Computed values

With hybrid DFT (HSE06), we obtain for the (010) surface of Sr2SnO2S2 in C2/m (5.7 Å film) a calculated E$_g$ (direct) of 2.531 eV.
Calculations on the (10$\bar{1}$0) surface of As2 La1 Li3 in P$\bar{3}$m1 (14.9 Å film) with hybrid DFT (HSE06) yield a calculated E$_g$ (direct) of 0.970 eV.
Calculations on the (110) surface of O4 Ta1 Y1 in Pmn2$_1$ (9.7 Å film) with TASK (remark: doubtful: the cells may differ in a second way, such as a distortion that only some of them made, so their differences needn't come from the stated change) yield a calculated E$_g$ (direct) of 4.320 eV. In experiments on bulk O4 Ta1 Y1 (C2/c), the optical gap is 5.0 eV (single crystal, absorption edge from Tauc plots of polarized transmittance).
With hybrid DFT (HSE06), we obtain for the (100) surface of Ag1 Ba1 F1 S1 in P4/nmm (8.4 Å film) a calculated E$_g$ (direct) of 2.391 eV.
With HSE06+D3, we obtain for a sheet of NbOBr2 in C2 (2 layers) a calculated E$_g$ (direct) of 2.129 eV.
With HSE06+D3, we obtain for Sb1 Se2 in C2/m a calculated E$_g$ (direct) of 1.424 eV.
Calculations on the (110) surface of Ga2NP in Pmc21 (15.2 Å film) with hybrid DFT (HSE06) yield a calculated E$_g$ (direct) of 1.841 eV.
Calculations on the (110) surface of As1 Au1 Sr1 in I4$_1$md (7.7 Å film) with hybrid DFT (HSE06) yield a calculated E$_g$ (direct) of 0.912 eV.
Calculations on Fe1 Sb1 Se1 in P2$_1$/c with hybrid DFT (HSE06) yield a calculated E$_g$ (direct) of 1.428 eV.
With LAK, we obtain for a sheet of GeSb2Se4 in R3m (1 layer) a calculated E$_g$ (direct) of 0.708 eV.
Calculations on Cu1 Mg1 P1 in F$\bar{4}$3m with hybrid DFT (HSE06) yield a calculated E$_g$ (direct) of 1.753 eV.
With evGW0@r²SCAN, we obtain for hexagonal BaBr2 in P-62m a calculated E$_g$ (direct) of 6.069 eV.
Calculations on GaAl3P3As in P3m1 with hybrid DFT (HSE06) yield a calculated E$_g$ (direct) of 2.339 eV.
Calculations on the (010) surface of Ba1 Bi1 Cu1 Se3 in P2$_1$/m (8.3 Å film) with DFT (r2SCAN) yield a calculated E$_g$ (direct) of 1.247 eV.
With BEEF-vdW, we obtain for the (10$\bar{1}$0) surface of As1 Ba3 Na3 Sb2 in P$\bar{6}$2m (7.2 Å film) a calculated E$_g$ (direct) of 0.258 eV.
With DFT-PBEsol, we obtain for the (010) surface of Ag1 Hg1 Rb1 Se2 in C2/m (4.4 Å film) a calculated E$_g$ (direct) of 2.072 eV.
With HSEsol, we obtain for the (010) surface of Bi3InS6 in P21/m (8.0 Å film) a calculated E$_g$ (direct) of 2.078 eV.
With HSE06+D3, we obtain for Hf1 S6 Sn2 in P$\bar{3}$1m a calculated E$_g$ (direct) of 1.829 eV.
With DFT (LDA), we obtain for the (110) surface of cubic CaZrF6 in Fm-3m (12.0 Å film) a calculated E$_g$ (direct) of 5.591 eV.
With SOGGA, we obtain for the (110) surface of I3 In1 Sn1 in C2/m (12.9 Å film) a calculated E$_g$ (direct) of 1.796 eV.
With HISS, we obtain for Mo1 S1 Se3 W1 in P2/m a calculated E$_g$ (direct) of 1.796 eV and a hole effective mass m$_h$* harmonically averaged over directions of 0.803 mₑ.
With DFT (LDA), we obtain for a sheet of InSbS4 in P2/m (2 layers) a calculated E$_g$ (direct) of 0.574 eV.
Calculations on a nanosheet of ordered WS$_{1.5}$Te$_{0.5}$ in P2/m (3 layers) with HISS yield a calculated E$_g$ (direct) of 1.985 eV and a hole effective mass m$_h$* harmonically averaged over directions of 0.768 mₑ.
Calculations on the (110) surface of RbKS in Pnma (10.6 Å film) with N12-SX yield a calculated E$_g$ (direct) of 2.358 eV.
With DFT-PBEsol, we obtain for the (010) surface of F7 Sr1 Ta1 in P2$_1$/m (10.8 Å film) a calculated E$_g$ (direct) of 5.306 eV.
Calculations on the (11$\bar{2}$0) surface of Al1 B1 N2 in R3m (7.1 Å film) with GW (G₀W₀@r²SCAN) yield a calculated E$_g$ (direct) of 4.322 eV.
Calculations on Cs2 Ni1 Po2 in Immm with hybrid DFT (HSE06) yield a calculated E$_g$ (direct) of 1.831 eV.
Calculations on the (100) surface of Cd2 S2 Se3 Zn3 in Imm2 (6.0 Å film) with hybrid DFT (HSE06) yield a calculated E$_g$ (direct) of 2.525 eV.
Calculations on the (11$\bar{2}$0) surface of ordered InP$_{0.75}$As$_{0.25}$ in R3m (8.4 Å film) with HSE12 yield a calculated E$_g$ (direct) of 2.054 eV.
Calculations on Au2 F8 Sn1 in P$\bar{1}$ with HSE06+D3(BJ) yield a calculated E$_g$ (direct) of 3.146 eV.
Calculations on the (100) surface of B1 In2 P3 in I$\bar{4}$m2 (7.5 Å film) with sX-LDA yield a calculated E$_g$ (direct) of 0.604 eV.
With HSEsol, we obtain for Ca1 O2 in Pna2$_1$ a calculated E$_g$ (direct) of 5.817 eV.